{"compound": "monoclinic Ga4SiO8(001) surface", "space_group": "C2/m", "system": "film thickness 15.1 Å", "method": "hybrid DFT (HSE06)", "calculated lowest direct band-gap energy E_dir [eV]": 2.915}
{"compound": "Rb2Sb2Al2O7", "space_group": "P-3m1", "method": "DFT (r2SCAN)", "calculated lowest direct band-gap energy E_dir [eV]": 4.061}
{"compound": "SrBiO3", "system": "(11-20)-cut slab, approximately 12 Å thick, indexed in the unit cell of the ordered structure", "method": "HISS", "calculated lowest direct band-gap energy E_dir [eV]": 2.633}
{"compound": "ZnV2O6", "space_group": "Amm2", "system": "(110) surface, 5.6 Å film", "method": "DFT (r2SCAN)", "calculated lowest direct band-gap energy E_dir [eV]": 2.202, "experiment": "bulk ZnV2O6 (C2/m): smallest direct gap = 2.6 eV (powder, diffuse reflectance)"}
{"compound": "cubic lithium hexahydridoplatinate(IV)", "space_group": "Fm-3m", "system": "(111) face, film thickness 15.3 Å", "method": "DFT (PBEsol)", "calculated lowest direct band-gap energy E_dir [eV]": 3.124}
{"compound": "trigonal Ga3AlPAs3(11-20) surface", "space_group": "P3m1", "system": "film thickness 9.9 Å", "method": "hybrid DFT (HSE06)", "calculated lowest direct band-gap energy E_dir [eV]": 2.284}
{"compound": "tetragonal lithia(001) surface", "space_group": "P4_2/mnm", "system": "film thickness 10.7 Å", "method": "hybrid DFT (HSE06)", "calculated lowest direct band-gap energy E_dir [eV]": 4.465}
{"compound": "vacancy-ordered double perovskite Cs2HfBr6", "space_group": "Fm-3m", "system": "(111) surface, 18.7 Å film", "method": "hybrid DFT (HSE06)", "calculated lowest direct band-gap energy E_dir [eV]": 4.577}
{"compound": "triclinic Re2SeTe3", "space_group": "P-1", "method": "r2SCAN+D3(BJ)", "calculated lowest direct band-gap energy E_dir [eV]": 0.935}
{"compound": "trigonal KLiHgF6(11-20) surface", "space_group": "P312", "system": "film thickness 5.4 Å", "method": "DFT (PBEsol)", "calculated lowest direct band-gap energy E_dir [eV]": 0.760}
{"compound": "orthorhombic Ge2STe", "space_group": "Pmc2_1", "method": "r2SCAN+rVV10", "calculated lowest direct band-gap energy E_dir [eV]": 0.908}
{"compound": "orthorhombic Hg3STe2(010) surface", "space_group": "Cmc2_1", "system": "film thickness 3.8 Å", "method": "DFT-LDA", "calculated lowest direct band-gap energy E_dir [eV]": 0.915}
{"compound": "Sr2OTe", "space_group": "Cmcm", "system": "(110) surface, 16.2 Å film", "method": "HISS+SOC", "calculated lowest direct band-gap energy E_dir [eV]": 2.559}
{"compound": "rhombohedral RbBrF2(11-20) surface", "space_group": "R-3m", "system": "film thickness 6.8 Å", "method": "hybrid DFT (HSE06)", "calculated lowest direct band-gap energy E_dir [eV]": 4.641}
{"compound": "Ba4N2HBr", "space_group": "R-3m", "system": "(11-20) surface, 8.0 Å film", "method": "hybrid DFT (HSE06)", "calculated lowest direct band-gap energy E_dir [eV]": 1.617}
{"compound": "tetragonal Ag2WSe4", "space_group": "I-42m", "system": "ultrathin sheet, 2L", "method": "hybrid DFT (HSE06)", "calculated lowest direct band-gap energy E_dir [eV]": 2.063, "direction-averaged hole mass m_h (harmonic mean) [m_e]": 0.522}
{"compound": "orthorhombic Sr3In2P4(001) surface", "space_group": "Pnnm", "system": "film thickness 6.4 Å", "method": "DFT (r2SCAN)", "calculated lowest direct band-gap energy E_dir [eV]": 0.241}
{"compound": "monoclinic Pb3Zn2S2Te3(010) surface", "space_group": "Cm", "system": "film thickness 6.1 Å", "method": "HISS+SOC", "calculated lowest direct band-gap energy E_dir [eV]": 0.828}
{"compound": "orthorhombic Sr2CdSb2(110) surface", "space_group": "Cmc2_1", "system": "film thickness 9.1 Å", "method": "hybrid DFT (HSE06)", "calculated lowest direct band-gap energy E_dir [eV]": 1.250}
{"compound": "trigonal LiLuTe2(11-20) surface", "space_group": "P-3m1", "system": "film thickness 6.3 Å", "method": "HSEsol", "calculated lowest direct band-gap energy E_dir [eV]": 2.111}
{"compound": "tetragonal GaAl2BN4", "space_group": "I-4", "method": "mTASK", "calculated lowest direct band-gap energy E_dir [eV]": 4.544}
{"compound": "hexagonal InGaS2", "space_group": "P6_3mc", "system": "ultrathin sheet, 3L", "method": "HSE06@PBE", "calculated lowest direct band-gap energy E_dir [eV]": 1.956}
{"compound": "tetragonal AgZn2GaS4", "space_group": "I-42m", "method": "r2SCAN+D4", "calculated lowest direct band-gap energy E_dir [eV]": 1.972}
{"compound": "cubic francium astatide", "space_group": "Pm-3m", "method": "DFT (PBEsol)", "calculated lowest direct band-gap energy E_dir [eV]": 2.558}